formula; symmetry; case; expt.; method; remark; volume [Å³/atom]
PbCdBr₂I₂; C2/m; -; -; HSE06+D3(BJ); -; 34.2
PtCuAl; Imm2; -; -; r²SCAN; -; 13.5
L10 MnPd; -; (001) plane strained biaxially by +1%; unstrained MnPd (P4/mmm): volume = 14.84 Å³/atom (diffraction); PET-OMat-S (machine-learned potential); doubtful: it relaxed to a cell whose proportions differ from the given one's by over 8%; 15.2
Y₂IrSi; Amm2; uniaxial strain ε = +1% along [001]; -; HISS; -; 22.1
LuTaN₂; P6₃/mmc; -; -; HSE; -; 11.5
ordered Rb₀.₅K₀.₅AuSe; P3̄m1; -; -; r²SCAN; -; 28.3
ordered Na₀.₂₅K₀.₇₅Br; Cmmm; -; -; GGA-PBEsol; -; 32.8
sodium carbide; P6̄2m; -; NaC (I41/acd): volume = 18.29 Å³/atom (diffraction); PET-MAD-S 1.6 (machine-learned potential); -; 16.3
gold(III) oxide; Fdd2; -; volume = 12.95 Å³/atom (diffraction); GGA-PBEsol; doubtful: two programs disagree under PBEsol; 13.1
B₃N₂As; C222; -; -; PET-MAD-S 1.6 (machine-learned potential); -; 8.3
NbAu₃; P4/nmm; -; -; HISS; -; 17.6
WPtCu; P4/nmm; -; -; HISS; -; 14.1
L12 TiPd3; Pm-3m; -; volume = 13.94 Å³/atom (diffraction); EAM (force field); -; 15.7
Na₂PbHgCl₆; R3; -; -; vdW-DF2; -; 28.4
LaBiRuAlO₆; R3; P = 6 GPa; -; r²SCAN+D3(BJ); -; 11.2
Zr₅MoC₂N₄; P6̄m2; -; -; r²SCAN+SOC; -; 12.0